LuBa2Cu3O6 [P4/mmm], -2.4% biaxial strain in the (001) plane, other dimensions held / GGA-PBEsol / strain energy 18.27 meV atom⁻¹ / ⟨σ∥⟩ (tension positive) -9.334 GPa
IrPd2NiGe2 [P-4m2], +2.4% uniaxial strain along [100], other dimensions held / GGA-PBEsol / avg. NN distance rNN 2.430 Å / minimum first-shell distance around Ge 2.425 Å / maximum first-shell bond length around germanium 2.740 Å
Ag2BaMgP2O8 [P-3m1] / SevenNet-0+D3(BJ) (machine-learned potential) / formation enthalpy -2.20 eV atom⁻¹
Sc3In2N5 [C2/m], -1.5% uniaxial strain along [001] / PET-OMat-S+D3(BJ) (machine-learned potential) / atomic volume 11.7 A^3/atom
MoP [P-6m2] / GGA-PBEsol / density of states within about 0.2 eV of the Fermi energy 0.384 states/eV per atom / average Fermi velocity 6.316 10⁵ m/s / polycrystalline shear modulus in the Voigt-Reuss-Hill approximation 145.7 GPa / isotropic Young's modulus in the Voigt–Reuss–Hill (VRH) scheme 363.0 GPa / elastic stiffness coefficient c11 366.1 GPa / elastic stiffness coefficient c12 131.4 GPa
tetragonal silver monoiodide / PBE+D3(BJ) (remark: without LO-TO splitting) / maximum zone-center phonon frequency (no LO-TO splitting) 122 cm-1 [experiment: AgI (P63mc): highest zone-centre phonon = 112 cm⁻¹ (nanostructure, Raman scattering)]
FeTaO2Se2 [P2/m] / LDA+U / density of states within about 0.4 eV of the Fermi energy 0.352 states/eV per atom / maximum spin magnetic moment on a single atom 3.570 μB
HfZrMoSe6, nanosheet / GGA-PBE / total magnetic moment per atom 0.21 μB per atom
Hf3SnO8 [P-4m2] / r2SCAN meta-GGA / unit cell dimension a 3.562 Å / lattice parameter c 10.50 Å / density 9.752 g cm⁻³ / avg. NN distance rNN 2.040 Å / minimum first-shell distance around Hf 2.036 Å / maximum first-shell bond length around hafnium 2.040 Å
ordered Ta0.5Nb0.5P [Pc], Pc order with 75% unlike pairs / GGA-PBEsol / unit cell dimension a 4.691 Å / unit-cell parameter b 9.377 Å / lattice parameter c 6.104 Å / density 8.997 g cm⁻³ / avg. NN distance rNN 2.512 Å
HfSnS4 [P3m1], +2.25% shear strain between [1-100] and [11-20] / DFT-LDA (remark: doubtful) / me* 0.48 m0
HfZrVN3 [P3m1] / WC (remark: doubtful) / density of states within about 0.4 eV of the Fermi energy 0.542 states/eV per atom
ordered Ge0.1Si0.9 [R3m] / PET-MAD-S 1.6 (machine-learned potential) / atomic volume 20.4 A^3/atom
rutile SnO2 [P42/mnm], +1.5% uniaxial strain along [001] / rigid-ion Morse (force field) / atomic volume 12.0 A^3/atom [experiment: unstrained SnO2 (P42/mnm): volume = 11.92 Å³/atom (diffraction)]
NiAs-type titanium monosulphide / GGA-PBEsol (remark: doubtful: it includes the strain energy of another functional's geometry) / relative total energy (R-3m phase taken as zero) -100.2 meV atom⁻¹
Mn6AgZnN2 [P4/mmm], +2.4% uniaxial strain along [100] / MACE-MPA-0 (machine-learned potential) / strain energy 3.293 meV atom⁻¹ / uniaxial normal stress (compression negative) 3.664 GPa
Fe2Co4PbSi [R-3m], -0.5% biaxial strain in the (0001) plane / GGA-PBE / density of states within about 0.2 eV of the Fermi energy 0.617 states/eV per atom / degree of spin polarisation around EF -23.41 % / maximum spin magnetic moment on a single atom 2.722 μB / strain energy 0.488 meV atom⁻¹ / ⟨σ∥⟩ (tension positive) -1.202 GPa
YInN2 [I41/amd] / MS2 / harmonic average of the effective mass of holes over crystal directions 0.624 m0
HfTiB2 [Pmc21] / PET-MAD-S 1.6 (machine-learned potential) / formation enthalpy -0.88 eV atom⁻¹
MgCd4ZnS6 [P3m1], +2.4% biaxial strain in the (10-10) plane / r2SCAN meta-GGA / calculated band gap 1.67 eV
B5P3As2 [Imm2] / LAK / calculated band gap 1.58 eV
Au4In7Sb [Amm2], +3% uniaxial strain along [010] / r2SCAN meta-GGA / density of states within about 0.4 eV of the Fermi energy 0.321 states/eV per atom / strain energy 4.006 meV atom⁻¹ / uniaxial normal stress (compression negative) 1.670 GPa
ordered Sr3Si0.5Ge0.5O [Pmma] / GGA-PBE / atomic volume 26.3 A^3/atom
VSnSe4 [P2/m] / HSE06 hybrid DFT / calculated band gap 0.00 eV